Simulation summary

Crystal & Symmetry & System & Theory & Result & lab value \\
\hline
hexagonal SnMoS4 & P-6m2, no. 187 & - & r2SCAN+rVV10 & volume per atom 20.2 Å^3/atom & - \\
alpha-cristobalite silica & - & under +2.25% shear between [001] and [100] & HSE06 & calculated min. direct gap 7.550 eV & unstrained SiO2 (P42/mnm): optical gap 8.75 eV (single crystal, 290 K, optical absorption threshold) \\
tetragonal ScMnBC & P4mm, no. 99 & - & MACE-MPA-0 (machine-learned potential) & arithmetic mean of the Voigt and Reuss shear moduli 48.24 GPa; VRH Young's modulus 129.3 GPa; single-crystal elastic constant C11 205.0 GPa; single-crystal elastic constant C12 127.7 GPa; single-crystal elastic constant C13 62.72 GPa; single-crystal elastic constant C33 303.8 GPa & - \\
monoclinic CoNi4Si10 & C2/m, no. 12 & +1.5% uniaxial deformation along [010] & LDA & density of states N(E) averaged over approximately EF ± 0.4 eV 0.240 states/eV per atom & - \\
monoclinic Hf5N5O2 & C2/m, no. 12 & -1.5% uniaxial deformation along [010] & r2SCAN & distance from hafnium to the furthest atom in its first coordination sphere 2.404 angstrom; average transverse strain 0.322 % & - \\
orthorhombic Al2ZrO5 & Cmcm, no. 63 & biaxially strained by +1% in the (001) plane & r2SCAN & volume per atom 11.2 Å^3/atom & - \\
rhombohedral ordered CoGe0.25Si0.75 & R3, no. 146 & +2% uniaxial deformation along [11-20] & MACE-MPA-0+D3(BJ) (machine-learned potential) & strain energy 4.464 meV per atom; uniaxial stress (tension positive) 6.498 GPa & - \\
Pb4As & I4/mmm & - & PBE & density of states N(E) averaged over approximately EF ± 0.2 eV 0.489 states/eV per atom & - \\